1. (11-20)-oriented ordered Hf0.25Zr0.75 surface (P-6m2), 4.8 Å film: PBEsol work function 3.35 eV
2. (010)-oriented CoCuNi surface (Imm2), 3.5 Å film: EAM (force field) surface formation energy 1.86 J m-2
3. (11-20)-oriented Co2Ni2Pt surface (R3m), 6.4 Å film: PBEsol surface formation energy 2.43 J m-2
4. Al6CoNiRu4 (Cmmm), neutral Co_Al center (14-fold site), 36-atom cell, from the pure elements: PBEsol E_form 2.16 eV
5. Cd2FN (R-3m): PBEsol electronic density of states near the Fermi level (within about 0.2 eV) 0.158 states/eV per atom, mean carrier speed at the Fermi energy 2.334 10⁵ m/s
6. ordered AlSe0.5S0.5, 2D sheet: SCAN VBM depth below vacuum 6.28 eV
7. CdCl2, Se_Cl center in a sheet, 1 in 24: LDA (remark: doubtful) VBM depth below vacuum 7.29 eV
8. Mo5Ta (Cmmm): r2SCAN lattice constant a 4.498 Å, lattice parameter b 13.46 Å, c-axis length 3.176 Å
9. TiSnSi8C10 (Pm): mBJ (remark: doubtful) m_h* (harmonic average over directions) 1.423 mₑ
10. SrBiS2F (P4/nmm), sheet, 2 layers: LDA VBM depth below vacuum 5.42 eV
11. (100)-oriented FeNi surface (C2/m), 16.4 Å film: PBE electronic density of states near the Fermi level (within about 0.2 eV) 0.994 states/eV per atom, spin polarization near the Fermi level -66.78 %, largest local magnetic moment (spin contribution) 2.826 μB
12. (101)-oriented Ni2S2Tl surface (I4/mmm), 7.1 Å film: PBEsol work function 4.84 eV
13. (100)-oriented CoHfNiSi2 surface (I-4m2), 7.4 Å film: SevenNet-l3i5 (machine-learned potential) surface formation energy 1.87 J m-2
14. (001)-oriented C3Ta2V surface (Immm), 13.8 Å film: PET-OMat-S (machine-learned potential) surface formation energy 2.94 J m-2
15. ε-Ag3Sn (Pmmn): PET-OMat-S (machine-learned potential) enthalpy of formation -0.02 eV per atom [measured: formation enthalpy -18.76 kJ/mol (298.15 K, solid-state EMF at 327-427 K)]
16. ordered In0.75Ga0.25Se0.75S0.25 (Pm), 2D sheet, 2 layers: r²SCAN+D3(BJ) (remark: doubtful) VBM depth below vacuum 6.02 eV
17. Al4Ir2Pt (C2/m): MACE-MPA-0 (machine-learned potential) average volume per atom 17.6 A^3/atom
18. STeW (P-3m1), 2D sheet, 1 layer: rev-vdW-DF2 (remark: doubtful) VBM depth below vacuum 4.54 eV
19. Ag4O4W (I4/mmm): r2SCAN lattice constant a 7.179 Å, c-axis length 4.958 Å, density 8.829 g/cm3, mean distance to the closest neighbouring atom 2.109 Å, shortest nearest-neighbor distance 1.892 Å
20. ordered LiTa0.5Nb0.5O3 (R-3): PBE CBM effective mass 0.63 mₑ
21. (110)-oriented NiW surface (P4/mmm), 5.6 Å film: PBE (remark: doubtful) electronic density of states near the Fermi level (within about 0.2 eV) 1.036 states/eV per atom
22. Ti5Ge3 (P63/mcm), neutral Ge interstitial, 32-atom cell: PBEsol electronic density of states near the Fermi level (within about 0.4 eV) 0.671 states/eV per atom
23. 2H ε-GaSe, neutral V_Ga center (site 1 of 2), 32-atom cell: PBE+D3(BJ) mean outward NN displacement Δr around the defect -0.599 Å, max. displacement of host atoms 1.186 Å
24. Ca2N (R-3m): PBE electronic density of states near the Fermi level (within about 0.2 eV) 0.307 states/eV per atom, mean carrier speed at the Fermi energy 4.543 10⁵ m/s
25. CMoTi (P3m1): PBEsol average volume per atom 12.3 A^3/atom
26. (110)-oriented AgSe surface (F-43m), 14.8 Å film: PBE electronic density of states near the Fermi level (within about 0.2 eV) 0.962 states/eV per atom
27. ScSnSe2I (I-4m2), (100) surface, 9.0 Å film: HSE06 theoretical band gap 2.08 eV
28. ordered Ta0.5Nb0.5As (Imm2): PET-MAD-S 1.6 (machine-learned potential) Voigt–Reuss–Hill shear modulus 91.28 GPa, Hill-averaged Young's modulus 228.9 GPa, VRH Poisson's ratio 0.254, polycrystalline P-wave velocity 5.243 km/s, transverse elastic wave velocity in the polycrystal 3.011 km/s, θ_D^el 383.7 K
29. wurtzite CdSe (P63mc), neutral V_Cd center, 36-atom cell: PBEsol mean outward NN displacement Δr around the defect -0.214 Å, max. displacement of host atoms 0.242 Å
30. (11-20)-oriented CuInS2 surface (P3m1), 5.9 Å film: PBE+D3(BJ) VBM depth below vacuum 5.03 eV [measured: CuInS2 (I-42d): ionisation energy 5.05 eV]
31. C2GaV (R3m): PBEsol CBM effective mass 0.63 mₑ
32. ordered ZnS0.5Se0.5 (P3m1): LDA lattice constant a 3.828 Å, c-axis length 12.55 Å, density 5.040 g/cm3, mean distance to the closest neighbouring atom 2.327 Å, shortest nearest-neighbor distance 2.282 Å